DFT results

- AlGa₂N₃ [#156], (0001) in-plane biaxial strain of -2%: DFT-HSE06 calculated band gap 3.90 eV; vs experiment: AlGa2N3 (alloy, P63mc): band gap 4.09 eV (film, photoluminescence peak)
- BiGa2AlN4 [C2]: revPBE0 calculated band gap 1.83 eV